DFT results

When orthorhombic CaMg₉O₁₀ (Cmmm, no. 65) is calculated with HSE06 hybrid DFT, the theoretical minimum direct band gap is 5.93 eV. We ran DFT (PBE) on monoclinic S₃Ti (P2₁/m, no. 11) and found that its ΔEf is -0.98 eV atom⁻¹. We ran DFT (PBE) on cubic CaErNi₄ (F4̄3m, no. 216) and found that its ΔEf is -0.33 eV atom⁻¹. When rhombohedral Bi₂Te₄Zn (R3m, no. 160) is calculated with r²SCAN+rVV10, the net spin moment is 0.00 μB/atom. When orthorhombic Mg₆Ni₂Sn (Immm, no. 71) is calculated with r2SCAN meta-GGA, the theoretical density is 3.69 g/cm3, the formation energy ΔEcp relative to the most competing phases is 58 meV atom⁻¹, the crystal binding energy relative to isolated atoms is 2.65 eV atom⁻¹ and the total density of states (TDOS) at EF is 0.41 per eV per atom. When tetragonal Co₂Ga₂Ni (I4/mmm, no. 139) is calculated with r2SCAN meta-GGA, the max. atomic moment is 1.66 μ_B, the net magnetization is 0.63 T, the abs(P(EF)) is 50 % and the min(E_non-FM) − EFM is 16 meV per magnetic atom. We ran HSE06 hybrid DFT on rhombohedral HgO₂Sr (R3̄, no. 148) and found that its theoretical energy gap is 3.80 eV. We ran r2SCAN meta-GGA on tetragonal CoKS₂ (I4̄2d, no. 122) and found that its V/N is 22.3 A^3/atom. We ran r²SCAN+rVV10 on tetragonal GaN₄PZn₂ (I4̄, no. 82) and found that its net spin moment is 0.00 μB/atom. When Ba(OH)2·3H2O (Pm) is calculated with r2SCAN meta-GGA, the theoretical minimum direct band gap is 5.04 eV. We ran PBE+U on monoclinic AsFeMgO₅ (C2/c, no. 15) and found that its theoretical density is 3.96 g/cm3. When trigonal BiMn₂Sb (P3̄m1, no. 164) is calculated with r²SCAN+rVV10, the theoretical density is 8.18 g/cm3, the formation energy ΔEcp relative to the most competing phases is 5 meV atom⁻¹, the crystal binding energy relative to isolated atoms is 3.21 eV atom⁻¹ and the total density of states (TDOS) at EF is 0.40 per eV per atom. We ran r²SCAN+U on rhombohedral Ni₄O₈Sr (R3̄m, no. 166) and found that its theoretical density is 4.50 g/cm3. When ordered inverse spinel Mg₂MnO₄ is calculated with r²SCAN+U (remark: the magnetic order is undecided), the net spin moment is 0.43 μB/atom. We ran r2SCAN meta-GGA on Ruddlesden–Popper Ca₃Mn₂O₇ (Cmc2₁, no. 36) and found that its maximum altermagnetic spin splitting is 0.13 eV, its average altermagnetic (AM) splitting of opposite-spin bands is 0.014 eV and its energy of the lowest non-altermagnetic order relative to the lowest altermagnetic order is -0.1 meV per magnetic atom. When triclinic F₄Ni₅O₈V₂ (P1̄, no. 2) is calculated with HSE06 hybrid DFT, the theoretical minimum direct band gap is 4.08 eV. When CrPO4 (I41md) is calculated with r²SCAN+U, the net spin moment is 0.00 μB/atom. We ran r2SCAN meta-GGA on tetragonal Hf₃Mo₂N₃ (I4/mmm, no. 139) (no spin) and found that its theoretical energy gap is 0.00 eV. When tetragonal AuCs₃N₆ (P4/nbm, no. 125) is calculated with r²SCAN+rVV10, the net spin moment is 0.00 μB/atom. When Fr5Co2O7 (Cmm2) is calculated with r²SCAN+U, the theoretical density is 5.70 g/cm3 and the formation energy ΔEcp relative to the most competing phases is 122 meV atom⁻¹. When orthorhombic CoLiMnO₄ (Imma, no. 74) is calculated with r2SCAN meta-GGA, the V/N is 9.2 A^3/atom. We ran r2SCAN meta-GGA on rock-salt EuS and found that its compression modulus is 55 GPa. Measurements on it find a bulk modulus of 61.5 GPa (NaCl-type (B1), X-ray diffraction under pressure). We ran r2SCAN meta-GGA on Mn2PbSb (P-6m2) and found that its ΔEf is -0.07 eV atom⁻¹. We ran DFT (PBE) on orthorhombic CoSi₃Zr (Cmmm, no. 65) and found that its net spin moment is 0.00 μB/atom.